First-principles data

Formula & Space group & Case & Method & Remark & Result & experimental value \\
\hline
Hf$_{2}$TiN$_{2}$ & R$\bar{3}$m, No. 166 & - & optB86b-vdW & - & DOS near E$_{F}$ (about ±0.2 eV) 0.511 states/eV per atom & - \\
Ca$_{6}$ZrS$_{8}$ & Fm$\bar{3}$m, No. 225 & - & PBEsol & - & elastic stiffness coefficient c$_{44}$ 30.09 GPa; Poisson's ratio (Voigt–Reuss–Hill average) 0.227; aggregate compressional wave velocity V$_{P}$ 6.077 km s⁻¹; polycrystalline transverse sound velocity 3.610 km s⁻¹; elastic-constant Debye temperature T$_{D}$ 416.6 K & - \\
chalcopyrite ZnSnAs2 & I-42d & +0.5% biaxial strain in the (001) plane & PET-MAD-S 1.6 (machine-learned potential) & - & lowest ω$_{opt}$(Γ) (< 0 if imaginary) 72.15 cm-1 & - \\
wolframite-type nickel(II) molybdate & - & -1% (001) biaxial strain & PBEsol & not the ground state; without LO-TO splitting & maximum zone-center phonon frequency (no LO-TO splitting) 786 cm-1 & unstrained NiMoO4 (P2/c): highest zone-centre phonon = 852 cm⁻¹ (polycrystal, 295 K, Raman spectroscopy) \\
L12 TiPt$_{3}$ & - & at p = 8 GPa & HISS+SOC & - & atomic volume 14 Å³ per atom & TiPt3 (Pm-3m) at ambient pressure: volume = 14.80 Å³/atom (diffraction) \\
CaBi2ZrO6 & R3 & at 6 GPa & HSE06 & - & calculated bandgap 4.2 eV & - \\
Cu2CaSiSe4 & I-42m & - & PBEsol+U+SOC & - & conduction-band effective mass 0.17 m_e & - \\
MgHf$_{3}$N & Pm$\bar{3}$m, No. 221 & - & LDA & - & lowest ω$_{opt}$(Γ) (< 0 if imaginary) 132.9 cm-1 & - \\
CsO4Br & F-43m & on the lattice of CsO4Cl & PBEsol & - & lowest ω$_{opt}$(Γ) (< 0 if imaginary) -29.12 cm-1 & - \\
DySBr & Pmmn & - & rVV10 & - & max. atomic spin moment m$_{s}$ 4.841 μB & - \\
CaNiSi$_{2}$ & R3m, No. 160 & - & r²SCAN+rVV10 & - & calculated bandgap 0.0 eV & - \\
Ti$_{6}$Cd$_{2}$Cu & Fmmm, No. 69 & - & HISS & - & DOS near E$_{F}$ (about ±0.2 eV) 0.300 states/eV per atom & - \\